First-principles data

formula	symmetry	system	functional	remark	result	observed
tetragonal Sn2SSe	P4/mmm, No. 123	-	DFT-PBEsol	-	density ρ 5.769 g cm⁻³; avg. NN distance rNN 2.927 Å; lattice parameter a 4.139 Å; cell length c 5.854 Å; average nearest-neighbor distance at the 6-coordinate Sn site 2.927 Å	-
rhombohedral AgCuBr2	R-3m, No. 166	-	DFT-PBEsol	-	density ρ 6.732 g cm⁻³; avg. NN distance rNN 2.687 Å; lattice parameter a 3.803 Å; cell length c 19.57 Å; average nearest-neighbor distance at the 6-coordinate Br site 2.739 Å	-
monoclinic BaCaZr2O6	Pm, No. 6	-	DFT-PBEsol	-	density ρ 5.251 g cm⁻³; avg. NN distance rNN 2.151 Å; lattice parameter a 4.206 Å; length of lattice vector b 5.856 Å; cell length c 5.852 Å; lattice angle β of the conventional cell 90.75 deg	-
ScAlN2	I41/amd	at 9 GPa	DFT-PBE	-	density ρ 4.249 g cm⁻³; avg. NN distance rNN 2.026 Å; shortest Al–X distance (X any atom) 1.978 Å	-
Hf2ZrGeO8	Pmm2	-	DFT-PBEsol	-	density ρ 8.317 g cm⁻³; avg. NN distance rNN 2.004 Å; lattice parameter a 3.503 Å; length of lattice vector b 3.516 Å; cell length c 10.52 Å; average nearest-neighbor distance at the 4-coordinate Ge site 1.963 Å	-
rhombohedral BaTiO3	R3m	-	DFT-PBEsol	-	density ρ 6.100 g cm⁻³; avg. NN distance rNN 2.062 Å; lattice parameter a 5.636 Å; cell length c 6.924 Å; shortest Ti–X distance (X any atom) 1.888 Å	a = 5.656, c = 6.953 Å (diffraction); BaTiO3 (phase not stated): density 5.9 g/cm³ (described as isotropic)
orthorhombic Ba2SrZr3O9	Cmmm, No. 65	-	DFT-PBEsol	-	density ρ 5.947 g cm⁻³; avg. NN distance rNN 2.251 Å; lattice parameter a 5.903 Å; length of lattice vector b 17.69 Å; cell length c 4.171 Å; average nearest-neighbor distance at the 6-coordinate Zr site 2.086 Å	-
Ti3V3Al2C4	P3m1	-	DFT-r2SCAN	-	density ρ 4.694 g cm⁻³; avg. NN distance rNN 2.178 Å; lattice parameter a 2.998 Å; cell length c 18.11 Å; avg. 1NN shell distance (V site) 2.060 Å	-
ScN	P63/mmc	-	DFT-PBE	-	density ρ 4.110 g cm⁻³; avg. NN distance rNN 2.286 Å; lattice parameter a 3.155 Å; cell length c 5.527 Å; shortest Sc–X distance (X any atom) 2.286 Å	ScN (cubic, Fm-3m): density 4.21 g/cm³ (theoretical density)
cubic Sr2TiMnO6	Fm-3m, No. 225	+1.2% biaxial strain in the (001) plane	DFT (LDA)	-	density ρ 5.584 g cm⁻³; avg. NN distance rNN 2.041 Å; minimum first-shell coordination distance d_min of Ti 1.913 Å; maximum first-shell Ti–neighbour separation r_max 1.953 Å; out-of-plane strain ε⊥ for the (001) orientation -0.720 %	-
Ge2Ga2Te5	R3m	-	rev-vdW-DF2	-	density ρ 6.226 g cm⁻³; avg. NN distance rNN 2.811 Å; lattice parameter a 4.090 Å; cell length c 50.96 Å; average nearest-neighbor distance at the 6-coordinate Ga site 2.886 Å	-
Sn2STe	P4/mmm	-	DFT-PBE	-	density ρ 5.654 g cm⁻³; avg. NN distance rNN 3.076 Å; lattice parameter a 4.350 Å; cell length c 6.163 Å; average nearest-neighbor distance at the 6-coordinate Sn site 3.078 Å	-
half-Heusler TiPtGe	F-43m, No. 216	+1.6% biaxial strain in the (001) plane	DFT-PBEsol	-	density ρ 9.986 g cm⁻³; avg. NN distance rNN 2.574 Å; minimum first-shell coordination distance d_min of Pt 2.574 Å; maximum first-shell Pt–neighbour separation r_max 2.574 Å; out-of-plane strain ε⊥ for the (001) orientation -1.914 %	-
cubic Ba2BiTaO6	Fm-3m	-0.5% biaxial strain in the (110) plane	DFT-PBEsol	-	density ρ 8.015 g cm⁻³; avg. NN distance rNN 2.221 Å; minimum first-shell coordination distance d_min of Bi 2.294 Å; maximum first-shell Bi–neighbour separation r_max 2.308 Å; out-of-plane strain ε⊥ for the (110) orientation 0.476 %	-
orthorhombic Ag5CuGe2	Pmm2, No. 25	-	DFT-PBEsol	-	density ρ 9.654 g cm⁻³; avg. NN distance rNN 2.777 Å; lattice parameter a 4.583 Å; length of lattice vector b 5.695 Å; cell length c 4.930 Å; average nearest-neighbor distance at the 12-coordinate Ge site 2.831 Å	-
trigonal In2AlP3	P3m1, No. 156	-	DFT-PBE	-	density ρ 3.966 g cm⁻³; avg. NN distance rNN 2.472 Å; lattice parameter a 4.100 Å; cell length c 10.06 Å; average nearest-neighbor distance at the 4-coordinate P site 2.513 Å	-
hexagonal TiReSe4	P-6m2, No. 187	-	PBE+D3(BJ)	-	density ρ 7.534 g cm⁻³; avg. NN distance rNN 2.533 Å; lattice parameter a 3.393 Å; cell length c 12.15 Å; average nearest-neighbor distance at the 6-coordinate Ti site 2.545 Å	-
rock salt ZrAs	-	+1% biaxial strain in the (001) plane	DFT-PBE	-	density ρ 6.658 g cm⁻³; avg. NN distance rNN 2.723 Å; minimum first-shell coordination distance d_min of Zr 2.723 Å; maximum first-shell Zr–neighbour separation r_max 2.758 Å; out-of-plane strain ε⊥ for the (001) orientation -0.286 %	-
Au4Ag5Sn3	P3m1	-	DFT-PBEsol	-	density ρ 12.57 g cm⁻³; avg. NN distance rNN 2.853 Å; lattice parameter a 4.713 Å; cell length c 11.55 Å; average nearest-neighbor distance at the 14-coordinate Ag site 3.076 Å	-
tetragonal MoGe2	-	-	DFT-PBEsol	-	density ρ 8.989 g cm⁻³; avg. NN distance rNN 2.666 Å; lattice parameter a 3.298 Å; cell length c 8.193 Å; shortest Mo–X distance (X any atom) 2.684 Å	density 8.91 g/cm³ (β, MoSi2 type, X-ray), a = 3.313, c = 8.195 Å (β, X-ray diffraction)
trigonal MgZnTe2	P3m1, No. 156	-	DFT-PBEsol	-	density ρ 4.696 g cm⁻³; avg. NN distance rNN 2.683 Å; lattice parameter a 4.401 Å; average nearest-neighbor distance at the 4-coordinate Mg site 2.754 Å	-
trigonal Cs4NbPtF12	P-3m1, No. 164	-	DFT-PBE	-	density ρ 4.500 g cm⁻³; avg. NN distance rNN 2.235 Å; lattice parameter a 6.402 Å; cell length c 10.89 Å; average nearest-neighbor distance at the 6-coordinate Nb site 1.942 Å	-
orthorhombic InGaAsSb	P222_1, No. 17	-	DFT-PBE	-	density ρ 5.322 g cm⁻³; avg. NN distance rNN 2.625 Å	-
orthorhombic Ge5C7	Pmm2, No. 25	-	DFT-PBEsol	-	density ρ 5.650 g cm⁻³; avg. NN distance rNN 1.846 Å; lattice parameter a 2.968 Å; length of lattice vector b 3.149 Å; cell length c 14.06 Å; average nearest-neighbor distance at the 4-coordinate C site 1.854 Å	-
Ga2NP	P-6m2	-	rev-vdW-DF2	-	density ρ 4.269 g cm⁻³; avg. NN distance rNN 2.111 Å; lattice parameter a 3.656 Å; cell length c 6.197 Å; average nearest-neighbor distance at the 3-coordinate Ga site 2.111 Å	-
PtAl5	P4/mmm	-	DFT-PBE	-	density ρ 5.728 g cm⁻³; avg. NN distance rNN 2.772 Å; lattice parameter a 2.869 Å; cell length c 11.62 Å; average nearest-neighbor distance at the 12-coordinate Pt site 2.746 Å	-
rhombohedral GeSe	R3m	at 2 GPa	DFT-r2SCAN	-	density ρ 5.646 g cm⁻³; avg. NN distance rNN 2.625 Å; shortest Ge–X distance (X any atom) 2.625 Å	GeSe (orthorhombic, Pnma) at ambient pressure: density 5.529 g/cm³
scacchite (MnCl2)	-	-	rev-vdW-DF2	not the ground state	density ρ 3.106 g cm⁻³; avg. NN distance rNN 2.530 Å; lattice parameter a 3.661 Å; cell length c 17.39 Å; average nearest-neighbor distance at the 6-coordinate Mn site 2.530 Å	density 3.04 g/cm³ (scacchite, X-ray density from cell), a = 3.686 Å (CdCl2 type)
orthorhombic Ge2CO6	C222, No. 21	-	DFT-PBE	-	density ρ 3.520 g cm⁻³; avg. NN distance rNN 1.546 Å; lattice parameter a 5.067 Å; length of lattice vector b 8.553 Å; cell length c 5.514 Å; average nearest-neighbor distance at the 4-coordinate Ge site 1.743 Å	-
tetragonal Ru2N	P4_2/mnm, No. 136	-	DFT-r2SCAN	-	density ρ 10.36 g cm⁻³; avg. NN distance rNN 1.969 Å; lattice parameter a 4.970 Å; cell length c 2.803 Å; average nearest-neighbor distance at the 3-coordinate Ru site 2.047 Å	-
trigonal V2S2SeTe	P3m1, No. 156	-	PBE+D3(BJ)	-	density ρ 5.450 g cm⁻³; avg. NN distance rNN 2.438 Å; lattice parameter a 3.268 Å; cell length c 24.55 Å; average nearest-neighbor distance at the 6-coordinate V site 2.470 Å	-
YSi2	P6/mmm	-	DFT-PBEsol	-	density ρ 4.318 g cm⁻³; lattice parameter a 4.076 Å; cell length c 3.878 Å	density 4.265 g/cm³ (hexagonal, X-ray), a = 3.83, c = 4.14 Å (diffraction)